## Sr3Ir4Si4 [No. 217]
r2SCAN meta-GGA results
heat of formation: -0.87 eV atom⁻¹

## Ag2PdF8 [C2/m]
r2SCAN meta-GGA results
effective mass of holes in the c direction: 1.9 m₀
mh* along b: 11 m₀

## Ag3Zn3In [No. 176]
r2SCAN meta-GGA results
V/N: 16.6 A^3/atom

## CuBrCl [No. 36]
r²SCAN+rVV10 results
density-of-states mass md* for holes: 7.8 m₀
NV (300 K): 5.5e+20 per cm³
splitting between the top valence band and the next same-spin band: 0.00 eV

## C3H9NO3S [P212121]
r²SCAN+rVV10 results
energy offset between the first and second valence bands: 0.00 eV

## RbTlMnCl4 [No. 11]
r²SCAN+U+rVV10 results
normalized first moment of the occupied Mn 3d projected density of states about the VBM: -2.38 eV
per-atom electron population of the occupied Cl(3p) states: 5.6
normalized first moment of the occupied Cl 3p projected density of states about the VBM: -1.82 eV

## Sc2Ru3Sn [P-3m1]
r2SCAN meta-GGA results
remark: metallic, and in good metals electrons carry most of the heat
B/G: 2.19
longitudinal wave speed cL: 5.64 km s⁻¹
S-wave velocity VS: 3.00 km s⁻¹
mean sound speed: 3.35 km s⁻¹
Debye temperature θD: 394 K
minimum lattice contribution to the thermal conductivity: 1.0 W/(m K)

## HgC4N3H5Cl2 [P21/m]
r²SCAN+rVV10 shifted to the HSE06 gap results
long-wavelength index of refraction: 1.88
high-frequency dielectric constant: 3.52
index of refraction at 589 nm: 1.93
birefringence Δn at long wavelengths: 0.228
birefringence at a wavelength of 589 nm: 0.251
Vd: 24

## gamma-CuBr
r2SCAN meta-GGA results
bulk elastic modulus: 50 GPa
experiment: bulk modulus 36.6 GPa (powder, high-pressure neutron diffraction)

## Ba3HoPu2O9 [No. 164]
r2SCAN meta-GGA results
heat of formation: -3.34 eV atom⁻¹

## Zr2Co3Sn [No. 194]
r2SCAN meta-GGA results
Re(ε) at 633 nm: 4.6
imaginary part of the relative permittivity at 633 nm: 23

## DyAgGe [No. 189]
r2SCAN meta-GGA results
V/N: 20.5 A^3/atom
experiment: volume 20.39 Å³/atom (diffraction)